Band gap, by material and method

delafossite AgInO2 (R-3m)
- calculated, GW (G₀W₀@r2SCAN): 1.74 eV
- calculated, LDA: 0.29 eV
- calculated, GW (G₀W₀@PBE): 1.30 eV
- calculated, r2SCAN: 0.73 eV
- calculated, GW (G₀W₀@HSE06): 2.13 eV
- calculated, HSE06: 1.63 eV
- calculated, PBEsol: 0.26 eV
- calculated, PBE0: 2.33 eV
- measured: 1.92 eV (α, delafossite)
- measured: 2.0 eV
- measured: 1.9 eV (α, delafossite)
- measured: 2.05 eV (3-layer polytype, powder, diffuse reflectance)

Sr2Cu2ZnO2Se2 (I4/mmm)
- calculated, LDA: 0.81 eV
- calculated, HISS: 2.51 eV
- calculated, WC: 0.65 eV
- calculated, r2SCAN: 1.15 eV
- calculated, HSE06: 1.89 eV
- calculated, N12-SX: 2.05 eV
- calculated, r2SCAN+rVV10: 1.23 eV
- calculated, PBEsol: 0.70 eV
- measured: 2.16 eV (powder, diffuse reflectance)
- measured: 2.2 eV

P-phase NaNbO3
- calculated, revPBE: 2.52 eV
- calculated, PBEsol: 2.33 eV
- calculated, HSE06: 3.87 eV
- calculated, PBE: 2.43 eV
- calculated, r2SCAN0: 5.03 eV
- calculated, RPBE: 2.57 eV
- calculated, r2SCAN: 2.91 eV
- calculated, PBE0: 4.67 eV
- measured: 3.28 eV (approximate)
- measured: 3.26 eV

Lu2Fe3Si5 (P4/mnc)
- calculated, r2SCAN: 0.00 eV
- measured: 0 eV (Sc2Fe3Si5 type, a metal, no gap)

AuPb3 (I-42m)
- calculated, PBEsol: 0.00 eV
- calculated, r2SCAN: 0.00 eV
- calculated, HSE06: 0.00 eV
- calculated, MS-B86bl: 0.00 eV
- calculated, HSE12s: 0.00 eV
- calculated, LDA: 0.00 eV
- calculated, r2SCAN+rVV10: 0.00 eV
- measured: 0 eV (a metal, no gap)

Na2ZnGe2S6 (Cc)
- calculated, r2SCAN0, on the r2SCAN structure: 4.42 eV
- calculated, PBE+D3: 2.24 eV
- calculated, DD-r2SCANH with spin-orbit coupling, on the r2SCAN structure: 4.26 eV
- calculated, r2SCANh, on the r2SCAN structure: 3.42 eV
- calculated, HSE06: 3.49 eV
- calculated, PBEsol: 2.22 eV
- calculated, r2SCANh: 3.47 eV
- calculated, vdW-DF2: 1.71 eV
- measured: 3.25 eV

Ag2Ta4O11 (R-3c)
- calculated, PBEsol: 2.20 eV
- calculated, TASK: 3.64 eV
- calculated, r2SCAN: 2.89 eV
- calculated, r2SCAN+rVV10: 2.83 eV
- calculated, HSE06: 4.13 eV
- calculated, an optimally tuned hybrid with spin-orbit coupling: 5.69 eV
- calculated, DD-r2SCANH with spin-orbit coupling: 4.56 eV
- calculated, evGW0: 4.60 eV
- measured: 3.9 eV (powder)

La2Au3Sn6 (Cmcm)
- calculated, r2SCAN: 0.00 eV
- measured: 0 eV (La2Zn3Ge6 type, a metal, no gap)